Calculations on a GeSc2SeTe3(100) slab (Imm2) (t_film = 14.3 Å) with DFT (PBE) yield an ionization potential (IP) of 4.6 eV.
Calculations on a 2D sheet of Hf2SSe2Te (Pm) (layer count 2) with DFT-LDA (remark: doubtful) yield an electronic density of states near the Fermi level (within about 0.2 eV) of 0.102 states/eV per atom.
With DFT (PBEsol), we obtain for Ca4In2N (I41/amd) a lattice parameter a of 4.858 Å and a c-axis length of 28.66 Å. Experimentally, Ca4In2N (I41/amd) has a = 4.911, c = 29.077 Å (powder diffraction).
Calculations on a 2D sheet of S4Se2Zr3 with DFT (PBEsol) yield a conduction band minimum below the vacuum level of 5.3 eV.
Calculations on the neutral V_Al defect (site 1 of 2) in dhcp Al (48-atom supercell) with DFT (PBEsol) yield an average outward displacement of the defect's nearest neighbors of -0.052 Å and a largest displacement of a host atom of 0.053 Å.
Calculations on RbKRhF6 (F-43m) with DFT (PBEsol) yield a maximum local spin moment of 0.679 Bohr magnetons.
Calculations on a LuRuS2(11-20) slab (R-3m) (t_film = 7.7 Å) with PET-OMat-S (machine-learned potential) yield a surface energy of 0.6 J m-2.
With DFT (PBEsol), we obtain for the (11-20) surface of InAlN2 (R3m) (8.3 Å film) a conduction band minimum below the vacuum level of 4.4 eV.
Calculations on Ca2O6SnTi (P4/mmm) with MACE-MPA-0+D3(BJ) (machine-learned potential) yield an enthalpy of formation of -2.8 eV per atom.
With DFT (PBEsol), we obtain for GeHfO8Zr2 (I-4) a density ρ of 7.201 g/cm^3, a mean nearest-neighbour distance of 1.939 Å, a lattice parameter a of 4.988 Å, a c-axis length of 10.41 Å, an average nearest-neighbor distance around Ge (CN = 4) of 1.785 Å and an average nearest-neighbor distance around Hf (CN = 4) of 2.027 Å.
With PBE+D3(BJ), we obtain for a tetragonal rutile O2Sn(001) slab (t_film = 8.0 Å) a conduction band minimum below the vacuum level of 5.8 eV. As measured, O2Sn (P42/mnm) has an electron affinity of 4.9 eV.
With DFT (PBE), we obtain for AlGaIn6P8 (P1) an average nearest-neighbor distance around Al (CN = 4) of 2.431 Å.